Q: What does HSE06@PBE give for BaCa3O4 in C2/m?
A: The calculated band gap is 4.73 eV.

Task: estimate the HSE03 result for sodium ferrate(V) (Na3FeO4) in Pmn21.
Answer: calculated band gap 1.77 eV

Task: estimate the GW (G0W0 from PBE) result for ZrSnS2Se2 in C2.
Answer: calculated band gap 2.15 eV

Q: What does DFT-PBE give for NaLaW2O8 in I-4 (+1% uniaxial strain along [001])?
A: The calculated band gap is 4.07 eV.
As measured, unstrained NaLaW2O8 (I41/a) has an optical gap of 4.07 eV (powder, UV absorption spectroscopy).

Q: What does HSE03 give for SnSi5 in P31m?
A: The calculated band gap is 0.65 eV.

Q: What does DFT-PBE give for LuCoFeO4 in R3m?
A: The calculated band gap is 0.00 eV.

Q: What does DFT-PBEsol give for AuAg3 in Cmmm (+2.4% shear strain between [010] and [100])?
A: The calculated band gap is 0.00 eV.

Task: estimate the DFT-PBE result for NiPtCu6 in Fm-3m.
Answer: calculated band gap 0.00 eV

Q: What does DFT-PBE give for NbW in P4/nmm?
A: The calculated band gap is 0.00 eV.

Q: What does PBE+D3(BJ) give for Li3N in P6/mmm (+1% biaxial strain in the (0001) plane, other dimensions held)?
A: The calculated band gap is 1.07 eV.
When unstrained Li3N (P6/mmm) is measured, the band gap is 2.2 eV (300 K).

Task: estimate the DFT-PBEsol result for NaScO2 in I41/amd (at 4.5 GPa).
Answer: calculated band gap 3.46 eV

Task: estimate the SCAN result for niobium disilicide (NbSi2) in I4/mmm (on the lattice of MoSi2).
Answer: calculated band gap 0.00 eV
In the lab, unstrained NbSi2 (P6222) shows a band gap of 0 eV (a metal, no gap).

Task: estimate the DFT-PBEsol result for HfZrTa2Si4 in Pm.
Answer: calculated band gap 0.00 eV

Task: estimate the WC result for a sheet of TiSeTe (on the lattice of MoSeTe).
Answer: calculated band gap 0.00 eV

Task: estimate the DFT-PBEsol result for CuZr in Cm.
Answer: calculated band gap 0.00 eV

Task: estimate the GW (G0W0 from PBE) result for elpasolite Cs2NaInF6.
Answer: calculated band gap 8.74 eV

Q: What does SCAN give for Si7C in P-43m?
A: The calculated band gap is 0.00 eV.

Task: estimate the DFT (LDA) result for Ti3HfCN3 in Amm2 (+1.5% biaxial strain in the (100) plane).
Answer: calculated band gap 0.00 eV

Task: estimate the hybrid DFT (HSE06) result for carborundum (SiC) in P3m1.
Answer: calculated band gap 2.74 eV
As measured, SiC (4H, P63mc) has a band gap of 3.26 eV (300 K).

Task: estimate the PBE0 result for Cs2CuAlCl6 in P-3m1.
Answer: calculated band gap 4.87 eV

Task: estimate the hybrid DFT (HSE06) result for PbTi2SnO6 in P4/mmm (at 4.5 GPa).
Answer: calculated band gap 2.21 eV

Q: What does HSE06@PBE give for a 2D sheet of stannic oxide (SnO2)?
A: The calculated band gap is 4.09 eV.

Q: What does HSE06@PBE give for Ga2TeSe in R3m?
A: The calculated band gap is 0.73 eV.
In the lab, GaTe0.5Se0.5 (alloy, monoclinic, C2/m) shows a band gap of 1.8 eV (nanostructure, photoluminescence).

Q: What does DFT (r2SCAN) give for Ti4NbN5 in I4/m (+3% biaxial strain in the (001) plane, other dimensions held)?
A: The calculated band gap is 0.00 eV.

Q: What does rVV10 give for WTaS3Se in P3m1?
A: The calculated band gap is 0.00 eV.

Task: estimate the HSE06@PBE result for SnGeO4 in I-4m2 (-1.2% uniaxial strain along [001]).
Answer: calculated band gap 2.73 eV

Task: estimate the r2SCAN+D3(BJ) result for Bi5SbSe2Te7 in P3m1 (+1% biaxial strain in the (0001) plane).
Answer: calculated band gap 0.19 eV

Task: estimate the DFT (r2SCAN) result for SrBaZr2O6 in Amm2.
Answer: calculated band gap 3.81 eV

Task: estimate the GFN1-xTB (tight binding) result for a 2D sheet of WSSe (+1.5% uniaxial strain along a shortest lattice vector, other dimensions held).
Answer: calculated band gap 1.98 eV

Task: estimate the DFT (LDA) result for WMo2ReS8 in P-6m2 (+2.4% biaxial strain in the (0001) plane).
Answer: calculated band gap 0.00 eV

Q: What does DFT (LDA) give for rutile germanium oxide in P42/mnm?
A: The calculated band gap is 1.98 eV.
Measurements on it find a band gap of 4.68 eV (rutile, 10 K, optical absorption).

Q: What does HSE06@PBE give for FeSi-type RuSi in P213?
A: The calculated band gap is 0.53 eV.
In experiments on it, the band gap is 0.26 eV (electrical transport).